Calculated properties

With r2SCAN, we obtain for Au₄Cu₃Ni [#47] a volume of 14.3 Å³ per atom.
Calculations on AuCa₂Pt [#38] with r2SCAN yield a volume of 23.9 Å³ per atom.
Calculations on CoMgSn [#62] with r2SCAN yield a volume of 18.6 Å³ per atom.
With r2SCAN+U, we obtain for LiNi₄O₁₂Tl₄ [#1] a volume of 10.8 Å³ per atom.
Calculations on O₇P₂Pa [#19] with r2SCAN yield a volume of 17.1 Å³ per atom.
Calculations on C₂H₁₀Ce₂F₁₀N₂ [#15] with r2SCAN+rVV10 yield a volume of 9.2 Å³ per atom.
Calculations on Br₆HgPd [#12] with r2SCAN+rVV10 yield a volume of 27.9 Å³ per atom.
Calculations on BaSc(BO3)2 [C2/c] with r2SCAN yield a volume of 13.4 Å³ per atom.
Calculations on NaO₅TaV [#15] with r2SCAN+U yield a volume of 13.1 Å³ per atom.
Calculations on BaIn₉Mg₃ [#12] with r2SCAN yield a volume of 26.2 Å³ per atom.
Calculations on F₁₉O₃Pb₃V₄ [#9] with r2SCAN+U yield a volume of 13.9 Å³ per atom.
With r2SCAN, we obtain for CaCuO₅Te [#15] a volume of 12.5 Å³ per atom.
With r2SCAN, we obtain for Pd5Cu5Ag2 [P-1] a volume of 14.0 Å³ per atom.
With r2SCAN, we obtain for Ca₂Ni₄P₃Si [#99] a volume of 14.3 Å³ per atom.
With r2SCAN+rVV10, we obtain for AgKSbSe₃ [#11] a volume of 27.2 Å³ per atom.
With r2SCAN+rVV10, we obtain for BiBr₆RbTl₂ [#146] a volume of 38.6 Å³ per atom.
With r2SCAN, we obtain for TaNb3W4 [Pmmm] a volume of 16.8 Å³ per atom.
Calculations on AtBr₂Na [#166] with r2SCAN+rVV10 yield a volume of 36.3 Å³ per atom.
With r2SCAN+rVV10, we obtain for CsMnS₄U [#11] a volume of 26.2 Å³ per atom.
With r2SCAN, we obtain for AlGe₂Sc₂ [#71] a volume of 18.5 Å³ per atom.
With r2SCAN, we obtain for Ca₂IrNa₂O₆ [#12] a volume of 14.0 Å³ per atom.
With r2SCAN+rVV10, we obtain for CuIBr3 [P-1] a volume of 32.2 Å³ per atom.
With r2SCAN+rVV10, we obtain for La6Sn2BiTe3 [C2/m] a volume of 35.1 Å³ per atom.
With r2SCAN, we obtain for HLaO₂ [#11] a volume of 13.4 Å³ per atom.
Calculations on Pd8CuSb2 [Immm] with r2SCAN yield a volume of 16.1 Å³ per atom.
Calculations on BaP₂Sn₂ [#105] with r2SCAN+rVV10 yield a volume of 29.7 Å³ per atom.
Calculations on ClN₃Sr [#11] with r2SCAN yield a volume of 17.0 Å³ per atom.
With r2SCAN+rVV10, we obtain for C₅H₁₄N₂O₇Se₂V [#4] a volume of 9.4 Å³ per atom. In the lab, it shows a volume of 9.72 Å³/atom (100 K, diffraction).
With r2SCAN, we obtain for CuNi₂Pt₃ [#123] a volume of 13.3 Å³ per atom.
With r2SCAN, we obtain for B₂CoLaRu [#119] a volume of 14.6 Å³ per atom.
Calculations on Sr6Mg2P [P21/c] with r2SCAN yield a volume of 44.1 Å³ per atom.
Calculations on Ir₂ScY₂ [#12] with r2SCAN yield a volume of 21.9 Å³ per atom.